Computed values

[DFT-r2SCAN] GaZnMo4C2 (#187): formation enthalpy = -0.10 eV atom⁻¹
[DFT-PBEsol] ordered Ga0.75Al0.25P (#25): computed Eg (direct) = 1.490 eV
[r2SCAN+rVV10] 3R-MoTe2 (#160), at 6 gigapascals: volume per atom = 23.2 Å^3/atom [experiment: MoTe2 (P63/mmc) at ambient pressure: volume = 24.96 Å³/atom (diffraction)]
[DFT-HSE06] Al3CoTa2 (#166), at 5 gigapascals: electronic density of states near the Fermi level (within about 0.2 eV) = 0.494 states/eV per atom